Calculated properties

| compound | symmetry | system | theory | remark | result | lab value |
|---|---|---|---|---|---|---|
| monoclinic Cu₂SiS₃ | Cc, #9 | P = 5 GPa | HSE06 hybrid DFT | - | maximum first-shell bond length around sulfur 2.308 Å; relative volume change -5.408 % | - |
| MgCdS₂ (magnesium cadmium sulfide) | P3m1, #156 | biaxially strained by +2% in the (101̄0) plane | DFT (PBEsol) | - | directional harmonic mean hole mass ⟨1/m_h*⟩⁻¹ 0.494 mₑ; strain-induced change in total energy 4.497 meV atom⁻¹; ⟨σ_∥⟩ (tension positive) 1.567 GPa | - |
| Mn4FeNi3 | Pmmm | +2% uniaxial strain along [010] | DFT (PBEsol) | - | magnetic moment 2.07 μB per atom | - |
| intermetallic CoPt₃ | P4/mmm, #123 | - | DFT-LDA | - | near-Fermi-level density of states (DOS, window half-width ≈ 0.2 eV) 1.204 states/eV per atom; average v_F 3.687 10⁵ m/s; spin polarization P close to the Fermi level -11.63 %; max. atomic spin moment m_s 1.855 μB | CoPt3 (Pm-3m): ordered moment 1.64 μB (for Co, polarized neutron diffraction) |
| Ta2MnSe4 | C2/m | spins parallel | v2-sregTM | - | near-Fermi-level density of states (DOS, window half-width ≈ 0.4 eV) 0.371 states/eV per atom; spin polarization P close to the Fermi level 13.11 %; max. atomic spin moment m_s 4.043 μB | - |
| intermetallic CrSn₂ | P6₂22, #180 | biaxially strained by -0.75% in the (0001) plane | DFT (PBEsol) | - | near-Fermi-level density of states (DOS, window half-width ≈ 0.2 eV) 0.735 states/eV per atom; spin polarization P close to the Fermi level 18.06 %; max. atomic spin moment m_s 2.456 μB; strain-induced change in total energy 1.463 meV atom⁻¹; ⟨σ_∥⟩ (tension positive) -1.250 GPa | - |
| stannite-type Cu₂CdSiTe₄ | - | - | r2SCAN meta-GGA | - | elastic constant C13 46.40 GPa; elastic constant C33 70.62 GPa; elastic constant C44 33.17 GPa; ν_VRH 0.315; polycrystalline longitudinal elastic wave velocity v_l 3.931 km/s; transverse acoustic velocity v_T in polycrystalline form 2.044 km/s | - |
| Ca2N2S | C2/c | - | HSE06 hybrid DFT | doubtful | theoretical direct band gap 0.721 eV | - |